Simulation summary

cubic CuFeO2 (copper iron oxide) (space group I213) / HSE06 / calculated smallest direct gap: 2.85 eV / ρ_calc: 3.75 g/cm3 / energy relative to competing phases: 163 meV/atom [expt.: CuFeO2 (delafossite, R-3m): density 5.503 g/cm³ (calculated from lattice constants, X-ray cell)]
monoclinic Sb2SiS5 (space group P21/c) / r²SCAN+rVV10 / calculated smallest direct gap: 1.79 eV
monoclinic LiLa3HfTiO9 (space group P21/c) / HSE06 / calculated smallest direct gap: 5.22 eV / calculated Eg (with SOC): 5.21 eV
hexagonal Ba4BiFe5O13 (barium bismuth iron oxide) (space group P63mc) / HSE06 / calculated smallest direct gap: 2.73 eV
orthorhombic Ti2GeO6 (space group Ibam) / HSE06 / calculated smallest direct gap: 5.67 eV
monoclinic SrB2O3(OH)2 (space group Cm) / HSE06 / calculated smallest direct gap: 5.86 eV
trigonal SiP (space group P-3), treated as non-magnetic / r²SCAN+rVV10 / calculated smallest direct gap: 1.28 eV [expt.: SiP (Cmc21): band gap 1.71 eV]
monoclinic SrN (strontium nitride) (space group C2/m) / r²SCAN / calculated smallest direct gap: 0.65 eV
triclinic InAl2TiO6 (indium aluminum titanium oxide) (space group P-1) / r²SCAN+U / calculated smallest direct gap: 1.46 eV
monoclinic MnF3 (manganese fluoride) (space group C2/c) / HSE06 / calculated smallest direct gap: 2.38 eV / ρ_calc: 3.41 g/cm3 / energy relative to competing phases: -94 meV/atom [expt.: density 3.701 g/cm³ (monoclinic, VF3 type, powder, 291 K, X-ray diffraction)]
orthorhombic Ca2MgO3 (calcium magnesium oxide) (space group Cmc21) / r²SCAN / calculated smallest direct gap: 4.10 eV
rhombohedral MnBr2 (manganese bromide) (space group R-3m) / r²SCAN+U+rVV10 / calculated smallest direct gap: 3.67 eV [expt.: MnBr2 (P-3m1): band gap 5.1 eV (film, 2 layers, 1.7 K, scanning tunnelling spectroscopy)]
tetragonal LiZn2FeTe4 (lithium zinc iron telluride) (space group I-42m) / HSE06 / calculated smallest direct gap: 1.55 eV
triclinic RhVOF4 (space group P-1) / r²SCAN+U / calculated smallest direct gap: 0.99 eV
rhombohedral HgCoS2 (mercury cobalt sulfide) (space group R3m) / HSE06 / calculated smallest direct gap: 1.87 eV
monoclinic GeTcO4 (space group C2/m) / HSE06 / calculated smallest direct gap: 2.68 eV
orthorhombic Na2RuO4 (sodium ruthenium oxide) (space group Fddd) / HSE06 / calculated smallest direct gap: 2.43 eV
orthorhombic BaNiInO4 (barium nickel indium oxide) (space group Pmmn) / r²SCAN+U / calculated smallest direct gap: 0.80 eV
NaCaCuCl4 (space group Pnma) / r²SCAN / calculated smallest direct gap: 3.12 eV
triclinic Ni2In2O5 (nickel indium oxide) (space group P-1) / r²SCAN+U / calculated smallest direct gap: 1.24 eV
rhombohedral Li16Ba3Te11 (lithium barium telluride) (space group R-3m) / r²SCAN+rVV10 / calculated smallest direct gap: 2.81 eV
monoclinic RuO2 (ruthenium oxide) (space group P21/m) / r²SCAN / calculated smallest direct gap: 0.06 eV
trigonal ZrSn2Se6 (zirconium tin selenide) (space group P-31m) / r²SCAN+rVV10 / calculated smallest direct gap: 0.50 eV
triclinic VAsO5 (space group P1) / r²SCAN / calculated smallest direct gap: 1.83 eV
ReSeS (space group F-43m) / r²SCAN+rVV10 / calculated smallest direct gap: 1.32 eV [expt.: ReSeS (alloy, P-1): optical gap 1.39 eV (exciton peak in optical absorption)]
Zn2PN3 (space group Cc) / HSE06 / calculated smallest direct gap: 4.07 eV
monoclinic LaAgSb2O5 (space group Pc) / r²SCAN+rVV10 / calculated smallest direct gap: 1.31 eV
tetragonal Tl9InTe6 (thallium indium telluride) (space group I4/m) / HSE06 / calculated smallest direct gap: 0.71 eV
monoclinic AgGaNb2S5 (silver gallium niobium sulfide) (space group C2) / r²SCAN+rVV10 / calculated smallest direct gap: 0.59 eV
rhombohedral Sr2SeI2 (space group R-3m) / HSE06 / calculated smallest direct gap: 4.37 eV
rhombohedral BaGa2TiO6 (barium gallium titanium oxide) (space group R3) / r²SCAN / calculated smallest direct gap: 3.59 eV
hexagonal RbNaRuO4 (rubidium sodium ruthenium oxide) (space group P-6c2) / r²SCAN / calculated smallest direct gap: 1.15 eV